Simulation summary

Formula, Symmetry, System, measured, Functional, Remark, Result
Cd2AsI, #160, lattice parameters set to Cd2AsBr values, -, optB88-vdW, -, shear modulus (VRH average) 11.21 GPa; VRH-averaged elastic modulus E 30.34 GPa; single-crystal elastic constant C11 65.01 GPa; single-crystal elastic constant C12 36.80 GPa; single-crystal elastic constant C13 15.30 GPa; single-crystal elastic constant C33 52.61 GPa
ReW3, #71, -, -, PBEsol, -, electronic DOS in a window of about ±0.2 eV centered on the Fermi energy 0.639 states/eV per atom; avg. Fermi velocity vF 6.264 10⁵ m/s; shear modulus (VRH average) 162.5 GPa; VRH-averaged elastic modulus E 422.1 GPa; isotropic Poisson ratio (VRH) 0.299; vL (polycrystal) 5.351 km s⁻¹
AlFe2B2 MAB phase, -, -, -, r2SCAN, doubtful: it includes the strain energy of another functional's geometry, formation energy from the elements -0.3 eV per atom
SnSi3O8, Cmmm, -, -, PBE, -, "ρ_calc 5.027 g cm⁻³; mean nearest-neighbour distance 1.821 Å; a-axis lattice constant 6.094 Å; b lattice parameter 6.290 Å; length of lattice vector c 5.704 Å; ⟨dNN⟩ (Si site, 6-fold coordination) 1.827 Å"
AlMo2WN4, #8, biaxially strained by +1.5% in the (001) plane, -, PBE, -, a-axis lattice constant 12.51 Å; b lattice parameter 3.132 Å; length of lattice vector c 5.802 Å; ρ_calc 7.452 g cm⁻³; mean nearest-neighbour distance 1.946 Å; d_min(Mo–first shell) 1.998 Å
In4PO4I, #12, [100] axis strained uniaxially by +3%, -, r2SCAN, "doubtful: the average over energy may be far from the value at the Fermi level itself, and can even change the other way", electronic DOS in a window of about ±0.2 eV centered on the Fermi energy 0.294 states/eV per atom
Ga6Fe6Zr, #71, -, -, PBE, -, magnetization M 0.8 μB per atom
wurtzite beryllium sulphide, -, under 5 GPa pressure, -, PBE, -, mean atomic volume 14 A^3/atom
NaHHf2O5, #8, -, -, r2SCAN, doubtful: it includes the strain energy of another functional's geometry, formation energy from the elements -2.9 eV per atom
AlInO3, #160, [0001] axis strained uniaxially by +0.8%, -, PBE, -, lowest q = 0 optical phonon frequency ν_opt (minus sign if imaginary) 175.2 cm⁻¹
MoWS2Te2, #187, -, -, rev-vdW-DF2, -, a-axis lattice constant 3.344 Å; length of lattice vector c 13.20 Å; ρ_calc 7.781 g cm⁻³; mean nearest-neighbour distance 2.583 Å; d_min(S–first shell) 2.453 Å; largest S–ligand distance in the first coordination shell 2.453 Å
cubic CsPbBr3, Pm-3m, -, -, SevenNet-0 (machine-learned potential), -, formation energy from the elements -1.4 eV per atom
Ti3HfO8, #8, biaxially strained by -2% in the (100) plane, -, PBEsol, -, hole effective mass mh* harmonically averaged over directions 1.463 m0; total energy per atom referenced to zero strain 5.822 meV/atom; direction-averaged in-plane stress σip (positive for tension) -3.495 GPa
B2 rubidium iodide, -, under 1 GPa pressure, RbI (Fm-3m) at ambient pressure: volume 49.47 Å³/atom (diffraction), MACE-MPA-0+D3(BJ) (machine-learned potential), -, mean atomic volume 40 A^3/atom
Cu3Co3Fe2, #115, -, -, RPBE, -, electronic DOS in a window of about ±0.2 eV centered on the Fermi energy 0.682 states/eV per atom; spin polarization P close to the Fermi level -53.83 %; highest spin magnetic moment among all atomic sites 2.724 μ_B
PtZrS4, #10, "under biaxial strain of -4.5% in the (100) plane, other dimensions fixed", -, PBE0@PBE, -, theoretical Eg 1.3 eV
SnMg2Br6, -, "two-dimensional crystal, -0.8% in-plane biaxial strain", -, r2SCAN+rVV10, -, CBM depth below vacuum 3.2 eV
SnZn3Pt3Sb, #25, -, -, PBE, -, largest Sb–ligand distance in the first coordination shell 3.074 Å
ZrSrGe2Si2, #44, -, -, PBEsol, doubtful: it includes the strain energy of another functional's geometry, formation energy from the elements -0.3 eV per atom
Bi4Sb2Te9, -, "two-dimensional crystal, +1% in-plane biaxial strain", -, r2SCAN+D3(BJ), -, theoretical lowest direct band-gap energy E_dir 1.228 eV
Ni2CoMn, #216, -, -, AM05, -, formation energy from the elements 0.1 eV per atom
Ga2InScO6, #146, biaxially strained by +2.4% in the (0001) plane, -, PBEsol, -, a-axis lattice constant 5.346 Å; length of lattice vector c 13.50 Å; ρ_calc 5.893 g cm⁻³; mean nearest-neighbour distance 1.993 Å; d_min(Sc–first shell) 2.096 Å; largest Sc–ligand distance in the first coordination shell 2.186 Å
Ti2Ta2Si3Ge, #6, -, -, r2SCAN, -, theoretical Eg 0.0 eV
TiMo2ReTe8, Pmm2, -, -, rev-vdW-DF2, -, theoretical Eg 0.0 eV